Simulation summary

MgCO3 (space group P321, no. 150), +2% uniaxial strain along [0001] by PBEsol -> cell volume per atom 10 Å³/atom [measured: unstrained MgCO3 (R-3c): volume = 9.29 Å³/atom (diffraction)]
Cs2PtCl6 (space group Fm-3m, no. 225) by HSEsol -> computed minimum direct band gap 3.544 eV [measured: optical gap = 2.16 eV (powder)]
VIr3 (space group P63/mmc, no. 194) by r2SCAN -> cell volume per atom 14 Å³/atom [measured: VIr3 (Pm-3m): volume = 13.83 Å³/atom (diffraction)]
HfNb2Se6 (space group P-31m, no. 162) by HSE06+D3(BJ) (remark: without LO-TO splitting) -> highest optical phonon frequency at Γ 299 cm⁻¹
ordered MgSe0.2Te0.8 (space group I-4m2, no. 119), -3% biaxial strain in the (001) plane by PBEsol -> strain energy 6.663 meV per atom, direction-averaged in-plane stress σip (positive for tension) -1.149 GPa
CdHe2HfF6 (space group Fm-3m, no. 225) by PBEsol -> conduction-band effective mass 0.77 m_0
ordered In0.5Ga0.5N (space group P-4m2, no. 115), at 20 GPa by HSE06 -> computed bandgap energy 1.9 eV [measured: In0.5Ga0.5N (alloy, wurtzite, P63mc): band gap = 1.75 eV (film, 295 K, optical absorption)]
MgYPd2 (space group Fm-3m) by PET-OMAD-S (machine-learned potential) -> formation energy from the elements -0.8 eV atom⁻¹
BeCdHgTe3 (space group Cm) by HISS -> computed minimum direct band gap 1.791 eV
RbBrF (space group I4/mmm, no. 139) by PET-MAD-S 1.6 (machine-learned potential) -> C44 4.79 GPa, ν_VRH 0.319, vL (polycrystal) 3.050 km/s, polycrystalline shear wave velocity 1.573 km/s, Debye temperature from elastic constants 175.4 K
BaCu4As2 (space group Cmmm, no. 65), +2.4% biaxial strain in the (100) plane by r2SCAN -> density of states within about 0.2 eV of the Fermi energy 0.351 states/eV per atom, direction-averaged in-plane stress σip (positive for tension) 2.996 GPa
Cd6Se3STe2 (space group C2) by BEEF-vdW -> formation energy from the elements -0.6 eV atom⁻¹